Computed values

Crystal; Space group; Case; Theory; Average volume per atom [Å3/atom]; measured
tetragonal ScGaAlN₃; #107; -; DFT (LDA); 9.5; -
NiCuIn4; P4/mmm; at 6 GPa; DFT-HSE06; 19.0; -
rhombohedral Pd₂Si; #166; -; MACE-MPA-0 (machine-learned potential); 15.1; Pd2Si (P-62m): volume = 13.94 Å³/atom (diffraction)
Li2MgCl4; Cmmm; -; DFT-r2SCAN; 19.5; -
tetragonal HfZrV₂Ge₂; #99; -; DFT-PBEsol; 16.2; -
rhombohedral PbMgSe₂; #160; -; DFT (LDA); 27.6; -
NaAlSbH; P63mc; -; PET-OMat-S (machine-learned potential); 22.8; -
orthorhombic Ca₂Au₂CoNiP₄; #21; -; DFT-r2SCAN; 16.5; -
CaCu3Si; I4mm; -; DFT (LDA); 15.4; -
Ca4TaNbN6; C2; -; HISS; 12.7; -
tetragonal Ti₆Nb₄CoPd; #139; -; vdW-DF3-opt2; 16.0; -
monoclinic CaTa₂O₆; #12; -; DFT-r2SCAN; 13.8; CaTa2O6 (Pnma): volume = 12.41 Å³/atom (diffraction)
MgZnO2; Cmmm; -0.5% biaxial strain in the (001) plane; PBEsol+D3(BJ)+U; 11.7; -
orthorhombic Ta₅Mo₃; #25; -; DFT-HSE06; 17.0; -
Al3P2As; C222; -; DFT-PBEsol; 21.2; -
Fr4BiAsSb4; Fmm2; -; DFT-PBEsol; 48.0; -
cubic NbNiGe; #216; -; DFT-PBEsol; 15.3; -
monoclinic MoW₃O₁₂; #6; -0.8% biaxial strain in the (001) plane; DFT-r2SCAN; 13.9; -
hexagonal IrCu₂; #189; -; DFT-r2SCAN; 12.9; -
orthorhombic Zn₂CdS₂Se; #36; -; DFT-r2SCAN; 22.3; -
tetragonal YCu₂Ge₂; #139; -; LAK; 17.3; -
chalcopyrite AgInTe₂; -; -0.8% biaxial strain in the (100) plane; DFT-PBEsol; 32.8; unstrained AgInTe2 (I-42d): volume = 33.02 Å³/atom (diffraction)
BiGeTe2; R-3m; -; DFT-HSE06; 29.2; -
ZrHfMo; I4mm; -; DFT-PBEsol; 19.3; -
tetragonal FeCo; -; -; HISS; 11.8; FeCo (Pm-3m): volume = 11.66 Å³/atom (diffraction)
tetragonal Co₂AuCu; #123; -; r²SCAN-L; 13.0; -
rhombohedral TlSrBr₃; #161; -; DFT (LDA); 35.6; -
orthorhombic Pb₃Sn₂Se₂Te₃; #44; -; DFT-r2SCAN; 31.8; -
chalcopyrite MgSiAs₂; #122; -; B3PW91; 23.5; -
cubic AlN; #216; at 3 GPa; DFT (LDA); 10.1; AlN (P63mc) at ambient pressure: volume = 10.43 Å³/atom (diffraction)
Sc4BiSb3Se4; I4mm; -; DFT-PBEsol; 23.5; -
rhombohedral Na₄CaSb₂; #166; -; PET-OMAD-S (machine-learned potential); 28.0; -